Calculated properties

Formula & Symmetry & Case & Functional & Remark & Theoretical VBM–CBM gap [eV] & experiment \\
\hline
cubic CaGa₅ intermetallic & F4̄3m & - & GGA-PBE & - & 0.00 & - \\
cubic barium selenide BaSe & Fm3̄m & in the BaTe lattice & GW (G₀W₀@PBEsol) & - & 3.48 & unstrained BaSe (phase not stated): band gap 3.42 eV (2 K, indirect, X-Γ) \\
rhombohedral lead tin iodide PbSnI₄ & R3̄m & (0001) biaxial strain, ε = +1.5% & HSE & - & 2.52 & - \\
hexagonal GeO₂ & P6₄22 & - & HSE06@PBE & - & 4.85 & GeO2 (rutile, P42/mnm): optical gap 5.35 eV (direct-allowed transition) \\
tetragonal barium titanium tin oxide Ba₂TiSnO₆ & P4/mmm & - & r²SCAN & - & 2.61 & - \\
rhombohedral cobalt nickel silicide CoNi₃Si₈ & R3̄m & - & r²SCAN+rVV10 & - & 0.00 & - \\
orthorhombic barium strontium titanium oxide BaSrTi₂O₆ & Amm2 & - & LDA & - & 1.73 & BaSrTi2O6 (alloy, Pm-3m): band gap 3.46 eV (film, optical absorption edge) \\
cubic NiPt intermetallic & Pm3̄m & under 1.5 GPa pressure & PBEsol+SOC & - & 0.00 & Pt0.5Ni0.5 (alloy, disordered fcc, Fm-3m) at ambient pressure: band gap 0 eV (a metal, no gap) \\
Sn5GeSi4 & Imm2 & -3% biaxial strain in the (001) plane & WC & doubtful: the gap is so narrow that the bands may be crossed or inverted & 0.04 & - \\
HfVO4 & Pc & at 4 GPa & GGA-PBEsol & - & 0.00 & - \\
trigonal scandium gallium nitride ScGaN₂ & P3m1 & - & HSE & - & 3.46 & - \\
8H-ZnS & P6₃mc & uniaxial [0001] strain of +1.5% & GGA-PBE & - & 1.95 & unstrained ZnS (8H, P63mc): band gap 3.83 eV \\
hcp Al & P63/mmc & +1% biaxial strain in the (0001) plane, other dimensions held & r²SCAN & - & 0.00 & unstrained Al (phase not stated): band gap 0 eV (a metal, no gap) \\
cubic Ca₃GeO & Pm3̄m & in the Ca₃PbO lattice & revPBE+D3(BJ) & doubtful: the gap is so narrow that the bands may be crossed or inverted & 0.07 & unstrained Ca3GeO (Imma): band gap 0.8 eV (powder, diffuse reflectance) \\
rhombohedral titanium carbide Ti₈C₅ & R3̄m & (0001) biaxial strain, ε = -2.25% & GGA-PBE & - & 0.00 & - \\
tetragonal SnSi₄C₅ & I4̄m2 & (001) biaxial strain, ε = -0.75% & GGA-PBE & - & 1.06 & - \\